1. ZrTaWMoAl12 in Pmm2: LAK (remark: doubtful: it includes the strain energy of another functional's geometry) ΔH_mix relative to Ta2WMoAl12 (Pmmm) and Zr2WMoAl12 (Pmmm) -7.290 meV/atom
2. ordered W0.5Mo0.5Ru3 in P-6m2, neutral vacant Ru site (site 1 of 2), 24-atom simulation cell: PBE avg. 1NN radial relaxation around the defect (+ outward, − inward) -0.013 Å, largest host-atom relaxation distance 0.045 Å
3. TiGeSi(100) slab in Fdd2, 6.2 Å thick film: PW91 mean density of states in a window of roughly ±0.2 eV centred on EF 0.797 states/eV per atom
4. zinc oxide, (100) film, around 11 Å in thickness: PBEsol a 3.240 Å, b lattice parameter 5.516 Å, average nearest-neighbor distance ⟨dNN⟩ 1.899 Å, thickness between the outermost atoms 8.861 Å
5. RhNiAs in P4/nmm, neutral antisite Rh on the Ni sublattice, 24-atom simulation cell: PBEsol avg. 1NN radial relaxation around the defect (+ outward, − inward) 0.042 Å, largest host-atom relaxation distance 0.061 Å
6. ordered GaAs0.75Sb0.25 in Cm: PBEsol minimum distance between any two atoms 2.453 Å
7. Sc2AsPO8 in I-4m2: PBEsol mean clamped-ion dielectric constant 4.022, long-wavelength index of refraction (isotropic average) 2.006, double refraction (ne − no) 0.157
8. B2NP(11-20) slab in R3m, 5.8 Å thick film: PBEsol (remark: doubtful: it includes the strain energy of another functional's geometry) specific surface energy 0.2 J m-2
9. NiSeS(001) slab in P2_1/c, 8.6 Å thick film: PBEsol mean density of states in a window of roughly ±0.2 eV centred on EF 0.632 states/eV per atom
10. ordered In0.5Ga0.25Al0.25Sb in P3m1, neutral vacant In site (site 2 of 2), supercell size: 32 atoms, reference: pure elements: PBE formation energy E_f 2.0 eV
11. bismuth bromide in P-31m, Te on the Br site, 16.7% Te-doped: LDA net magnetic moment of the simulation cell (spin only) 1 Bohr magnetons, largest local magnetic moment (spin contribution) 0.450 Bohr magnetons
12. ordered InTe0.5Se0.5 in R3m, sheet, layer number N = 1: PBE+D3(BJ) (remark: doubtful) ionization potential 5.3 eV
13. palladium, (001) film, roughly 10 Å in thickness, outermost Pd sites occupied by Pt: PBEsol workfunction 5.8 eV
14. AuCu3-type LaBi3(111) slab, 8.7 Å thick film: r2SCAN workfunction 3.9 eV
15. PdTa2S4Se2 in Cm, sheet, layer number N = 1: PBE+D3(BJ) (remark: doubtful) workfunction 5.3 eV
16. MnP-type palladium monosilicide(100) slab, 11.1 Å thick film: PBEsol specific surface energy 1.8 J m-2
17. ordered In0.4Ga0.6As in C2: MACE-MPA-0 (machine-learned potential) V/N 26 Å³/atom
18. ordered Zr0.5Ti0.5N in R-3m, neutral vacant N site (next to 6 Zr), 32-atom simulation cell: PBE mean density of states in a window of roughly ±0.4 eV centred on EF 0.371 states/eV per atom
19. ordered Mg2Ge0.5Sn0.5O4 in P3m1, Ag on the Mg site (site 2 of 2), 1/8 substitution: PBE net magnetic moment of the simulation cell (spin only) 0.996 Bohr magnetons, largest local magnetic moment (spin contribution) 0.445 Bohr magnetons
20. PdNiGe2, (100) film, about 9 Å thick (on the ordered crystal's own axes), with Pt for the outermost Ni: r2SCAN workfunction 4.8 eV
21. Sn3SSe5 in P3m1, As substituting for Se (site 5 of 5), 1 in 20: PBE+D3(BJ) (remark: doubtful: the moment doesn't fit the electron count, so bands are partly filled on this k-mesh) net magnetic moment of the simulation cell (spin only) 0.779 Bohr magnetons, largest local magnetic moment (spin contribution) 0.144 Bohr magnetons
22. pyrite palladium diselenide(001) slab, 9.2 Å thick film: LDA computed energy gap 0.0 eV; vs experimental value: bulk PdSe2 (Pbca): band gap 0.4 eV (powder, resistivity)
23. Li3Cd in Fm-3m, neutral antisite Cd on the Li sublattice (next to 8 Li), 32-atom simulation cell: PBEsol mean density of states in a window of roughly ±0.4 eV centred on EF 0.405 states/eV per atom
24. wurtzite cadmium sulfide(10-10) slab in P6_3mc, 14.3 Å thick film: PBEsol average nearest-neighbor distance ⟨dNN⟩ 2.484 Å, distance between the top and bottom atomic planes of the slab 12.33 Å, minimum distance between any two atoms 2.405 Å